When orthorhombic Ti5NbIr6 [Immm, no. 71] is calculated with PET-OMAD-S (machine-learned potential), the volume is 14.7 Å³/atom. We ran DFT-PBEsol on orthorhombic TaIr [Pnma, no. 62] and found that its volume is 15.9 Å³/atom. When TaIr (Pmma) is measured, the volume is 15.47 Å³/atom (diffraction). We ran DFT (r2SCAN) on orthorhombic Pd5AuCu8 [Amm2, no. 38] (at p = 2.5 GPa) and found that its volume is 13.0 Å³/atom. When monoclinic Mo2Re2SSe7 [Cm, no. 8] (uniaxially strained by +1.6% along [001]) is calculated with rev-vdW-DF2, the volume is 20.3 Å³/atom. When rhombohedral TiMo3 [R-3m, no. 166] (biaxial ε_∥ = +1.5%, (11-20) plane) is calculated with SevenNet-0 (machine-learned potential), the volume is 16.1 Å³/atom. When tetragonal SnZrTi2O8 [P422, no. 89] is calculated with CHGNet 0.3.0 (machine-learned potential), the volume is 10.8 Å³/atom. When Pb3CdSe2Te2 [R-3m] (+1.5% biaxial strain in the (11-20) plane) is calculated with PET-MAD-S 1.6 (machine-learned potential), the volume is 30.7 Å³/atom. When orthorhombic TiAl3Cu12 [Fmm2, no. 42] is calculated with EAM (force field) (remark: doubtful: it relaxed to a cell whose proportions differ from the given one's by over 8%), the volume is 13.3 Å³/atom. We ran rev-vdW-DF2 on hexagonal Kr [P6_3/mmc, no. 194] (at p = 8 GPa) and found that its volume is 28.4 Å³/atom. We ran DFT-PBEsol on monoclinic Ga4NP2As [Cm, no. 8] (uniaxially strained by +1.5% along [001]) and found that its volume is 18.3 Å³/atom. We ran DFT (r2SCAN) on orthorhombic Mn3Al2B2 [Cmmm, no. 65] (spin-paired calculation) and found that its volume is 9.8 Å³/atom. We ran DFT (r2SCAN) on hexagonal Ti3Ru2In3 [P-62m, no. 189] and found that its volume is 17.6 Å³/atom. When rhombohedral La4Ga3 [R-3, no. 148] is calculated with PET-OMAD-S (machine-learned potential), the volume is 25.9 Å³/atom. When orthorhombic Li2HgSiS2Se2 [Fmm2, no. 42] is calculated with SevenNet-0+D3(BJ) (machine-learned potential), the volume is 21.6 Å³/atom. When tetragonal Ba2FeNbO6 [P4/mmm, no. 123] (initial space group Cm) is calculated with DFT (r2SCAN), the volume is 13.4 Å³/atom. We ran DFT (LDA) on AlB2-type CrB2 (biaxial ε_∥ = +1.5%, (0001) plane) and found that its volume is 7.3 Å³/atom. When unstrained CrB2 (P6/mmm) is measured, the volume is 7.82 Å³/atom (diffraction).